PBE gives Zr2O2STe (100) (P21, No. 4) (11.6 Å thick) an ionization energy of 5.22 eV. PBEsol predicts that the (100) surface of Si3C2Ge (Imm2) (8.0 Å film) has an ionization energy of 5.19 eV. LDA predicts that the (10-10) surface of wurtzite GaAs (P63mc) (6.9 Å film) has an ionization energy of 5.16 eV. When GaAs (F-43m) is measured, the ionisation energy is 5.5 eV (photoemission threshold). HSEsol predicts that SnGeSi (100) (C2/m, No. 12) (hydrogen-terminated film, 12.4 Å thick) has an ionization energy of 4.80 eV. HSEsol gives zinc-blende aluminium arsenide (110) (F-43m, No. 216) (6.0 Å thick) an ionization energy of 5.87 eV. In the lab, AlAs (F-43m) shows an ionisation energy of 6 eV. HSE06@PBE predicts that alpha-cristobalite silicon dioxide (001) (6.9 Å thick) has an ionization energy of 9.31 eV. Experimentally, SiO2 (amorphous) has an ionisation energy of 9.4 eV. HSE06@PBE gives a nanosheet of monoclinic indium(II) selenide (C2/m, No. 12) (number of layers: 2) an ionization energy of 5.77 eV. PBE predicts that tin monocarbide (001) (Pnnm, No. 58) (3.5 Å thick) has an ionization energy of 4.16 eV. LDA predicts that a sheet of β-GaS (P63/mmc) (2 layers) has an ionization energy of 6.17 eV. When GaS (P63/mmc) is measured, the ionisation energy is 6.5 eV (ultraviolet photoemission in ultrahigh vacuum). PBEsol gives Ga2AlSbAs2 (11-20) (P3m1, No. 156) (4.1 Å thick) an ionization energy of 5.23 eV. PBEsol gives ordered Hf0.5Ti0.5O2 (010) (Pc, No. 7) (4.9 Å thick) an ionization energy of 7.76 eV. LDA gives a (11-20)-oriented surface of ScGaZnO4 (scandium gallium zinc oxide) (R3m, No. 160) (6.5 Å thick) an ionization energy of 6.38 eV. rVV10 predicts that the (11-20) surface of Na2TaNbO6 (R-3) (11.1 Å film) has an ionization energy of 6.58 eV. LDA gives the (110) surface of zinc-blende SiGe (F-43m) (5.9 Å film, hydrogen-capped) an ionization energy of 4.81 eV. PBEsol predicts that Ag3Br2I (110) (I4/mmm, No. 139) (11.6 Å thick) has an ionization energy of 5.27 eV. r²SCAN predicts that a nanosheet of ordered In0.5Ga0.5S0.5Se0.5 (remark: doubtful) has an ionization energy of 6.10 eV. TPSS gives the (110) surface of NaI (Fm-3m) (11.3 Å film) an ionization energy of 5.64 eV. In the lab, NaI (Fm-3m) shows an ionisation energy of 7.26 eV (photoelectric threshold). HSE06@PBE predicts that a (11-20)-oriented surface of akimotoite (magnesium metasilicate) (9.4 Å thick) has an ionization energy of 8.05 eV. PBE+D3(BJ) gives a nanosheet of SnSSe (Cm, No. 8) (number of layers: 2) (remark: doubtful) an ionization energy of 6.04 eV. r²SCAN gives ordered Ba0.5Sr0.5Cl2 (101) (P4/mmm, No. 123) (16.3 Å thick) an ionization energy of 7.44 eV. PBEsol predicts that PbCl2-type thorium(IV) sulfide (001) (Pnma, No. 62) (8.6 Å thick) has an ionization energy of 6.72 eV. PBE predicts that Ga3PAs2 (100) (Imm2, No. 44) (5.9 Å thick) has an ionization energy of 5.12 eV. PBE gives alpha-tin(II) sulfide (110) (Pnma, No. 62) (3.8 Å thick) an ionization energy of 5.25 eV. In experiments on SnS (Pnma), the ionisation energy is 4.71 eV (single crystal, 300 K, XPS). PBE+D3(BJ) gives a nanosheet of ordered In0.5Ga0.5S (P-3m1, No. 164) (number of layers: 2) (remark: doubtful) an ionization energy of 6.34 eV. PBEsol predicts that InGaO3 II (10-10) (5.8 Å thick) has an ionization energy of 6.38 eV. PBE+D3(BJ) gives the (10-10) surface of 4H-SiC (P63mc) (10.7 Å film, hydrogen-capped) an ionization energy of 4.87 eV. r²SCAN+D3(BJ) predicts that a nanosheet of HfSeTe (P3m1, No. 156) (1 monolayer) has an ionization energy of 4.93 eV. PBE0@PBE predicts that a nanosheet of Hf2SnS3Se3 (Cm, No. 8) (number of layers: 2) has an ionization energy of 6.74 eV. PBE predicts that ordered In0.4Ga0.2Al0.4P (11-20) (R3m, No. 160) (8.0 Å thick) has an ionization energy of 5.48 eV. PBE+D3(BJ) predicts that ordered Si0.5Ge0.5O2 (100) (P-421m, No. 113) (8.7 Å thick) has an ionization energy of 8.34 eV. r²SCAN gives the (110) surface of SnSiO4 (I41/amd) (11.6 Å film) an ionization energy of 8.31 eV. PBEsol gives CuPt-ordered In0.5Ga0.5P (11-20) (8.0 Å thick) an ionization energy of 5.31 eV.